{"formula": "cubic NbOsSb (niobium osmium antimonide)", "sg": "F-43m, no. 216", "xc": "DFT-HSE06", "calculated minimum direct band gap [eV]": 2.25, "calculated electronic band gap E_g with SOC included [eV]": 0.89}
{"formula": "monoclinic TlGa(SO4)2F2", "sg": "P21/c, no. 14", "xc": "DFT-HSE06", "calculated minimum direct band gap [eV]": 4.37}
{"formula": "monoclinic BiCuO2 (bismuth copper oxide)", "sg": "C2/c, no. 15", "xc": "DFT-HSE06", "calculated minimum direct band gap [eV]": 2.61, "calculated electronic band gap E_g with SOC included [eV]": 2.10, "density [g/cm3]": 6.87, "formation energy ΔE_cp relative to the most competing phases [meV atom⁻¹]": 49}
{"formula": "Ca3PbO4", "sg": "I4/mmm", "xc": "DFT-HSE06", "calculated minimum direct band gap [eV]": 2.50, "calculated electronic band gap E_g with SOC included [eV]": 1.48, "density [g/cm3]": 5.45, "formation energy ΔE_cp relative to the most competing phases [meV atom⁻¹]": 99}
{"formula": "monoclinic HfSnO4 (hafnium tin oxide)", "sg": "P2/c, no. 13", "xc": "DFT-HSE06", "calculated minimum direct band gap [eV]": 5.31, "calculated electronic band gap E_g with SOC included [eV]": 5.27, "density [g/cm3]": 8.29, "formation energy ΔE_cp relative to the most competing phases [meV atom⁻¹]": 28}
{"formula": "cubic CsH (cesium hydride)", "sg": "Pm-3m, no. 221", "xc": "DFT-HSE06", "calculated minimum direct band gap [eV]": 3.65, "measured": "CsH (Fm-3m): band gap = 4.4 eV (at zero pressure)"}
{"formula": "tetragonal SrLaAlO4 (strontium lanthanum aluminum oxide)", "sg": "I4mm, no. 107", "xc": "DFT-HSE06", "calculated minimum direct band gap [eV]": 4.77}
{"formula": "orthorhombic Ac2GaN3 (actinium gallium nitride)", "sg": "Pnma, no. 62", "xc": "DFT-HSE06", "calculated minimum direct band gap [eV]": 1.61, "calculated electronic band gap E_g with SOC included [eV]": 1.53}
{"formula": "rhombohedral AlSiP", "sg": "R3m, no. 160", "xc": "DFT-r2SCAN", "calculated minimum direct band gap [eV]": 2.26}
{"formula": "orthorhombic Be4TeSe3", "sg": "Pmn21, no. 31", "xc": "DFT-HSE06", "calculated minimum direct band gap [eV]": 3.70}
{"formula": "monoclinic CaMgAlPN4", "sg": "Pc, no. 7", "xc": "DFT-HSE06", "calculated minimum direct band gap [eV]": 4.36}
{"formula": "Li2Ni2Mo3O12", "sg": "Pnma", "xc": "r2SCAN+U", "calculated minimum direct band gap [eV]": 3.22}
{"formula": "3R-MoTe2", "sg": "R3m, no. 160", "xc": "DFT-HSE06", "calculated minimum direct band gap [eV]": 1.52, "calculated electronic band gap E_g with SOC included [eV]": 1.12, "measured": "MoTe2 (phase not stated): band gap = 1.0 eV (bulk); MoTe2 (P63/mmc): smallest direct gap = 1.03 eV (room-temperature photoluminescence)"}
{"formula": "triclinic Mn2ScTaO6 (manganese scandium tantalum oxide)", "sg": "P1, no. 1", "xc": "r2SCAN+U", "calculated minimum direct band gap [eV]": 3.04}
{"formula": "tetragonal boropollucite CsSi2BO6", "xc": "DFT-HSE06", "calculated minimum direct band gap [eV]": 7.17}
{"formula": "trigonal YZnAsS", "sg": "P3m1, no. 156", "xc": "HSE06+D3", "calculated minimum direct band gap [eV]": 2.76, "density [g/cm3]": 4.96}
{"formula": "LuGaO3", "sg": "R-3", "xc": "DFT-HSE06", "calculated minimum direct band gap [eV]": 5.78}
{"formula": "hexagonal Na3As (sodium arsenide)", "sg": "P63cm, no. 185", "xc": "DFT-HSE06", "calculated minimum direct band gap [eV]": 0.69, "calculated electronic band gap E_g with SOC included [eV]": 0.60, "density [g/cm3]": 2.40, "formation energy ΔE_cp relative to the most competing phases [meV atom⁻¹]": -234, "measured": "Na3As (P63/mmc): density = 2.37 g/cm³ (X-ray density)"}
{"formula": "tetragonal CaCdSn2As4 (calcium cadmium tin arsenide)", "sg": "I-4, no. 82", "xc": "r2SCANh", "calculated minimum direct band gap [eV]": 0.96, "calculated electronic band gap E_g with SOC included [eV]": 0.90, "density [g/cm3]": 4.79, "formation energy ΔE_cp relative to the most competing phases [meV atom⁻¹]": 82}
{"formula": "monoclinic Hg2Al2S5 (mercury aluminum sulfide)", "sg": "C2, no. 5", "xc": "DFT-HSE06", "calculated minimum direct band gap [eV]": 2.74, "calculated electronic band gap E_g with SOC included [eV]": 2.71}
{"formula": "monoclinic GeSi2O6", "sg": "C2, no. 5", "xc": "DFT-HSE06", "calculated minimum direct band gap [eV]": 6.98}
{"formula": "orthorhombic LaScS3 (lanthanum scandium sulfide)", "sg": "Pnma, no. 62", "xc": "DFT-r2SCAN", "calculated minimum direct band gap [eV]": 2.07}
{"formula": "monoclinic CsAg2PaTe4 (cesium silver protactinium telluride)", "sg": "C2/m, no. 12", "xc": "DFT-HSE06", "calculated minimum direct band gap [eV]": 1.55, "calculated electronic band gap E_g with SOC included [eV]": 1.05}
{"formula": "tetragonal Sr2SnO4 (strontium tin oxide)", "sg": "P42/ncm, no. 138", "xc": "DFT-HSE06", "calculated minimum direct band gap [eV]": 4.64, "calculated electronic band gap E_g with SOC included [eV]": 4.64, "density [g/cm3]": 5.73, "formation energy ΔE_cp relative to the most competing phases [meV atom⁻¹]": -13, "measured": "Sr2SnO4 (Cmce): optical gap = 4.6 eV (roughly, at an unstated temperature, by optical absorption)"}